DFT results

Calculations on Li11CuNb4S16 in I-42m with r²SCAN yield a cell parameter a of 12.13 Å and a unit-cell parameter c of 11.78 Å.
Experimentally, Na2PdC2 (P-3m1) has a = 4.464 Å (powder diffraction). With r²SCAN, we obtain for Na2PdC2 in P-3m1, trigonal a cell parameter a of 4.432 Å and a unit-cell parameter c of 5.244 Å.